First-principles data

crystal & space group & system & measured & method & remark & result \\
\hline
NaLiFe$_{2}$P$_{2}$ & P4mm, #99 & -0.5% biaxial strain in the (001) plane & - & SCAN & - & calculated band gap 0.00 eV \\
InTiF$_{4}$ & P$\bar{4}$3m, #215 & - & - & CHGNet 0.3.0 (machine-learned potential) & - & volume 26.1 Å³ per atom \\
Sr$_{2}$TiRuO$_{6}$ & I4/m, #87 & -3.6% biaxial strain in the (100) plane, other dimensions held & - & DFT-PBE & - & mean distance to the nearest neighbour 2.053 Å; shortest distance from O to its first shell of neighbours 1.893 Å; longest distance from O to its first shell of neighbours 1.955 Å \\
anatase TiO2 & I41/amd & -2.25% uniaxial strain along [001] & - & Buckingham (force field) & - & energy relative to the unstrained cell 3.088 meV/atom; uniaxial stress, positive in tension -3.917 GPa \\
ZrO2 & Pca21 & - & ZrO2 (phase not stated): band gap = 5.8 eV (gate oxide) & PBE0@PBE & - & calculated band gap 6.57 eV \\
AgAlS$_{2}$ & P3m1, #156 & +1% uniaxial strain along [1-100] & unstrained AgAlS2 (chalcopyrite, I-42d): refractive index = 2.3 & DFT-r2SCAN & - & lowest optical phonon at the zone centre (negative if imaginary) 33.80 cm⁻¹; mean electronic relative permittivity 6.793; long-wavelength refractive index (mean over directions) 2.606 \\
CoAu$_{3}$Cu$_{2}$Sn$_{6}$ & P$\bar{3}$m1, #164 & - & - & DFT-r2SCAN & - & formation energy -0.04 eV per atom \\
TiMo2Se6 & - & sheet & - & DFT-r2SCAN & - & work function 5.33 eV \\
LaPd$_{2}$Ge$_{2}$ & I4/mmm, #139 & at 8 GPa & - & revTPSS & - & density of states within about 0.2 eV of the Fermi level 0.518 states/eV per atom \\
ScInSe$_{3}$ & I$\bar{4}$m2, #119 & +1.5% biaxial strain in the (001) plane & - & DFT-PBEsol & - & strain normal to the (001) plane -0.764 % \\
LuIn$_{2}$Ga & P4/mmm, #123 & -0.8% uniaxial strain along [100] & - & RPBE & - & calculated band gap 0.00 eV \\
Ga-I & - & - & volume = 19.47 Å³/atom (diffraction) & SevenNet-0 (machine-learned potential) & doubtful: it relaxed to a cell whose proportions differ from the given one's by over 8% & volume 20.3 Å³ per atom \\